formula	symmetry	system	method	remark	result	expt.
PtRh₂Hf₃	No. 123	-	PET-MAD-S 1.6 (machine-learned potential)	-	lowest Γ-point phonon frequency excluding acoustic modes (imaginary reported as negative) 13.42 cm-1	-
cubic ZnTe	-	+1.5% shear strain between [001] and [110]	HLE16	-	theoretical VBM–CBM gap 2.08 eV	unstrained ZnTe (F-43m): band gap 2.39 eV (2 K)
BiAsSe	C2/m	at 1.5 GPa	BEEF-vdW	-	theoretical VBM–CBM gap 0.00 eV	-
Zr6AuAg	Pm-3	-	DFT (PBEsol)	-	ΔE_f -0.23 eV per atom	-
CdO	No. 225	-	SevenNet-0 (machine-learned potential)	-	volume per atom 13.7 Å³ per atom	volume 12.94 Å³/atom (diffraction)
Zr₃S₄Se₂	No. 157	-	DSH	-	theoretical VBM–CBM gap 1.75 eV	-
Ga₂ZnAuLa	No. 119	on the lattice of LaCuZnGa2	DFT (PBEsol)	-	lowest Γ-point phonon frequency excluding acoustic modes (imaginary reported as negative) 39.28 cm-1	-
CrBaF₆	No. 166	-	HSEsol	-	net magnetic moment μ 0.25 μ_B/atom	-
Sn₄Se₅	No. 87	on the lattice of Sn4S5	MACE-MPA-0 (machine-learned potential)	-	lowest Γ-point phonon frequency excluding acoustic modes (imaginary reported as negative) 35.49 cm-1	-
NbHfK₂O₆	No. 225	-	DFT (r2SCAN)	-	bulk elastic modulus 174 GPa	-
RhKSe₂	No. 164	-	DFT (PBEsol)	-	volume per atom 22.6 Å³ per atom	-
RbMgCl3	Pm-3m	-0.5% biaxial strain in the (110) plane	DFT (PBEsol)	-	static dielectric constant κ 9.2	-
InGa2Al2N5	Imm2	-	DFT (r2SCAN)	-	effective mass of electrons 0.22 m_0	-
NbS₂	No. 194	-	r²SCAN+D3(BJ)+SOC	-	theoretical VBM–CBM gap 0.00 eV	NbS2 (phase not stated): band gap 0 eV (a metal, no gap)
SnCuRhZr	No. 216	-	DFT (r2SCAN)	-	theoretical VBM–CBM gap 0.00 eV	-
corundum-type V2O3	R-3c	-3.6% biaxial strain in the (10-10) plane	HSEsol	doubtful	theoretical VBM–CBM gap 0.96 eV	unstrained V2O3 (monoclinic, antiferromagnetic insulator, C2/c): band gap 0.75 eV (single crystal, optical conductivity)
InGaP2	Cm	-	DFT (PBEsol)	-	lowest Γ-point phonon frequency excluding acoustic modes (imaginary reported as negative) 51.82 cm-1	-
Bi₂Cr₃	No. 166	-	DFT (PBEsol)	-	lowest Γ-point phonon frequency excluding acoustic modes (imaginary reported as negative) 71.94 cm-1	-
K2PtS2	Cmc21	-	DFT (r2SCAN)	-	volume per atom 24.9 Å³ per atom	K2PtS2 (Immm): volume 23.82 Å³/atom (diffraction)
zinc-blende MgTe	-	+2% uniaxial strain along [110], other dimensions held	PET-OMAD-S (machine-learned potential)	-	E(ε) − E(0) 2.285 meV per atom; uniaxial stress (tension positive) 1.025 GPa	-
GaCuC₄N₄	No. 215	-	DD-r²SCANH	-	theoretical E_g (direct) 6.635 eV	-
CdCaPH	No. 186	-	DFT (LDA)	-	effective mass of electrons 0.44 m_0	-
CaCs₂I₄	No. 139	+1.6% biaxial strain in the (001) plane	DFT (PBEsol)	without LO-TO splitting	highest Γ-point phonon frequency 177 cm-1	-
Hf2TaV3N6	R32	-	hybrid DFT (HSE06)	-	theoretical VBM–CBM gap 0.00 eV	-
CdAl2Te2Se2	C2	-	DFT (PBEsol)	-	lowest Γ-point phonon frequency excluding acoustic modes (imaginary reported as negative) 51.95 cm-1; mean clamped-ion dielectric constant 7.502; long-wavelength index of refraction (isotropic average) 2.739	-
Ni₂Co₂AgNb	No. 44	-	DFT (PBEsol)	-	average DOS within approximately ±0.4 eV of the Fermi level 1.013 states/eV per atom; degree of spin polarisation around E_F -28.08 %; G_H 107.2 GPa; VRH Young's modulus 277.0 GPa; highest Γ-point phonon frequency of the simulation cell 400.7 cm-1; largest single-site spin moment (m_max) 0.665 μ_B	-
CuHf₂H₂	No. 139	-	SevenNet-0 (machine-learned potential)	doubtful: it relaxed to a cell whose proportions differ from the given one's by over 8%	bulk elastic modulus 118 GPa	-
MnVCs₂F₆	No. 225	-	PBEsol+U	without LO-TO splitting	highest Γ-point phonon frequency 448 cm-1	-
Ir2PtNi	I-4m2	+1.5% biaxial strain in the (001) plane	hybrid DFT (HSE06)	-	volume per atom 13.6 Å³ per atom	-
In₄Se₃S	No. 160	at 1 GPa	r²SCAN+D4	-	theoretical VBM–CBM gap 0.91 eV	-
WTiSSe₃	No. 156	-	r²SCAN+rVV10	without LO-TO splitting	highest Γ-point phonon frequency 350 cm-1	-
Gd₃As₂Bi	No. 164	-	hybrid DFT (HSE06)	-	ΔE_f -1.48 eV per atom	-